Computed values

formula & space group & system & lab value & method & remark & calculated band gap [eV] \\
\hline
UAsS & I4/mmm & - & UAsS (P4/nmm): band gap 0 eV (a metal, no gap) & r2SCAN meta-GGA & - & 0.0 \\
In$_3$Ir$_2$ & - & slab cut parallel to the (0001) plane, about 11 Å thick, with Zn for the outermost In & - & HSE06 hybrid DFT & - & 0.0 \\
Mg$_3$Y$_2$ (1 1 0) surface & No. 123 & 5.3 Å film & - & HSE06 hybrid DFT & - & 0.0 \\
Mg2Si & P-62m & (10-10) surface, 6.1 Å film & bulk Mg2Si (cubic): band gap 0.78 eV (indirect) & GGA-PBEsol & - & 0.0 \\
BrCoTe & No. 12 & - & - & HISS & - & 1.4 \\
Pd3CuIn2 & P4/mmm & (110) surface, 4.6 Å film & - & HSE06 hybrid DFT & - & 0.0 \\
GdO$_4$Ru (0 0 1) surface & No. 14 & 10.8 Å film & - & MS-B86bl & not the ground state; doubtful & 0.2 \\
KLaSn2O6 & I-42m & - & - & GGA-PBEsol & - & 1.7 \\
Mn$_3$MoTi$_2$ (1 1 0) surface & No. 123 & 4.2 Å film & - & GGA-PBEsol & - & 0.0 \\
Ga$_3$Nb$_2$Pt (10$\bar{1}$0) surface & No. 194 & 4.5 Å film & - & HSE06 hybrid DFT & - & 0.0 \\
Ba$_3$Mg$_2$O$_{14}$Si$_4$Sr & No. 8 & - & - & HSE06 hybrid DFT & - & 6.3 \\
TaVB3 & Cmcm & (001) surface, 4.6 Å film & - & r2SCAN meta-GGA & - & 0.0 \\